## C1 Hf1 N1 Ti1 (space group P4/mmm, tetragonal)
AM05 results
volume: 10.7 Å³/atom

## Mo1 Nb1 Rh1 Ti1 (space group F-43m, cubic)
DFT (r2SCAN) results
resistivity at 300 K: 16.3 μΩ cm

## AgAuS (space group Cmcm)
DFT-PBEsol results
calculated band gap: 0.38 eV

## C15 CaAl2
DFT-PBEsol results
volume: 20.9 Å³/atom
observed: volume 21.49 Å³/atom (diffraction)

## rhombohedral NaN3, pressure: 10 GPa
DFT-PBEsol results
volume: 11.4 Å³/atom

## TiNbN2 (space group P-6m2)
DFT (r2SCAN) results
formation energy: -1.46 eV/atom

## Al3 Cu2 (space group P-3m1, trigonal), -2% (0001) biaxial strain
DFT-PBEsol results
volume: 14.0 Å³/atom

## B1 InP
DFT-PBEsol results
density of states within about 0.2 eV of the Fermi level: 0.525 states/eV per atom
mean Fermi velocity: 7.479 10⁵ m/s
Drude plasma energy (mean over directions): 6.699 eV
resistivity times mean free path, ρλ (mean over directions): 9.617 10⁻¹⁶ Ω m²

## H-phase Ti2CS, pressure: 2.5 GPa
DFT (LDA) results
density of states within about 0.2 eV of the Fermi level: 0.238 states/eV per atom

## ordered Cs0.75Rb0.25F (space group Pm-3m, cubic)
DFT (LDA) results
longitudinal speed of sound in a polycrystal: 3.237 km/s
transverse speed of sound in a polycrystal: 1.614 km/s
elastic Debye temperature: 188.0 K

## ilmenite-type MgGeO3 (space group R-3, rhombohedral)
DFT (LDA) results
volume: 9.5 Å³/atom
observed: volume 9.67 Å³/atom (diffraction)

## KZnP (space group P-6m2), on the lattice of KZnAs
AM05 results
electron effective mass: 0.09 m_e

## Al1 Ge1 H1 Sr1 (space group P3m1, trigonal)
DFT-PBEsol results
elastic constant C33: 60.80 GPa
elastic constant C44: 43.28 GPa
Poisson's ratio (Hill average): 0.181
longitudinal speed of sound in a polycrystal: 5.106 km/s
transverse speed of sound in a polycrystal: 3.186 km/s
elastic Debye temperature: 393.6 K

## L12 ScAl3, +2.4% (111) biaxial strain
PET-OMat-S (machine-learned potential) results
volume: 17.9 Å³/atom

## Cs2 Hf1 I6 (space group Fm-3m, cubic)
HSE06@PBE results
calculated smallest direct gap: 3.307 eV

## wurtzite BP, pressure: 8 GPa
B3LYP results
calculated smallest direct gap: 4.306 eV
observed: BP (F-43m): smallest direct gap 4.25 eV (film, photo- and electroreflectance)

## N3 Ti1 V1 Zr1 (space group I4mm, tetragonal)
DFT (r2SCAN) results
density of states within about 0.2 eV of the Fermi level: 0.525 states/eV per atom

## cubic Rb2S, -1.6% (001) biaxial strain
DFT-PBEsol results
shear modulus (Hill average): 8.16 GPa
Young's modulus (Hill average): 21.55 GPa
energy relative to the unstrained cell: 3.165 meV/atom
mean in-plane stress, positive in tension: -0.580 GPa
Poisson's ratio (Hill average): 0.321

## Ca1 F6 K2 Mg1 (space group Fm-3m, cubic)
PET-MAD-S 1.6 (machine-learned potential) results
formation energy: -3.66 eV/atom

## K1 Sb1 Zn1 (space group P-6m2, hexagonal), +1.5% (0001) biaxial strain
PBE0 results
calculated smallest direct gap: 1.983 eV

## Cu1 Pt1 (space group P-6m2, hexagonal)
DFT (r2SCAN) results
remark: doubtful
density of states within about 0.2 eV of the Fermi level: 0.396 states/eV per atom

## Ba2SeS (space group P4/mmm)
PET-OMAD-S (machine-learned potential) results
transverse speed of sound in a polycrystal: 2.155 km/s
elastic Debye temperature: 221.1 K

## hawleyite (CdS), +0.75% (110) biaxial strain
PBEsol on HSE06 bands with spin–orbit coupling results
electron mobility at 300 K (mean over directions): 385.4 cm²/(V s)
electron mobility at 300 K (in the strained plane, on average): 390.1 cm²/(V s)
electron mobility at 300 K (normal to the strained plane): 375.9 cm²/(V s)
hole mobility at 300 K (mean over directions): 34.86 cm²/(V s)
hole mobility at 300 K (in the strained plane, on average): 24.27 cm²/(V s)
hole mobility at 300 K (normal to the strained plane): 56.05 cm²/(V s)
observed: unstrained CdS (P63mc): hole mobility 50 cm²/(V s) (300 K, pure); unstrained CdS (sphalerite, F-43m): electron mobility 20 cm²/(V s)

## B32 LiAl
DFT-PBEsol results
remark: without LO-TO splitting
highest zone-center phonon: 368 cm-1

## B2 ScRu (space group Pm-3m, cubic), (001) plane strained biaxially by +1%, remaining dimensions unchanged
DFT-PBEsol results
mean distance to the nearest neighbour: 2.761 Å
shortest distance from Sc to its first shell of neighbours: 2.761 Å
longest distance from Sc to its first shell of neighbours: 2.761 Å

## Cu3AlGa2O6 (space group C2/m)
DFT (LDA) results
energy of mixing from CuGaO2 and CuAlO2 in the R-3m structure: 5.178 meV/atom

## zinc-blende SiGe (space group F-43m), -1% biaxial strain in the (001) plane
GFN1-xTB (tight binding) results
volume: 22.9 Å³/atom

## alpha-Ta, +1.5% (001) biaxial strain
DFT (r2SCAN) results
resistivity from phonons at 300 K (in the basal plane): 15.82 μΩ cm
resistivity from phonons at 300 K (along c): 14.81 μΩ cm
electron-phonon coupling constant λ: 1.062
electrons' mean free path at 300 K: 3.193 nm
observed: unstrained Ta (Im-3m): resistivity 13.5 μΩ cm (bulk), resistivity 12.3 μΩ cm (293 K), electron–phonon coupling constant 0.69 (empirical, from tunnelling or Tc measurements)

## Ge4 Ta1 W1 (space group P4/mmm, tetragonal)
DFT (r2SCAN) results
bulk modulus: 176 GPa

## Pd1 Te2 (space group P-3m1, trigonal), +1.2% (0001) biaxial strain
RPBE results
volume: 26.3 Å³/atom
observed: unstrained Pd1 Te2 (P-3m1): volume 23.90 Å³/atom (113 K, diffraction)

## D022 VAl3 (space group I4/mmm), at 3 GPa
DFT (LDA) results
remark: doubtful
density of states within about 0.2 eV of the Fermi level: 0.195 states/eV per atom

## wurtzite MgO (space group P6_3mc, hexagonal)
GW (G0W0@PBE) results
calculated smallest direct gap: 5.673 eV
observed: MgO (Fm-3m): band gap 7.8 eV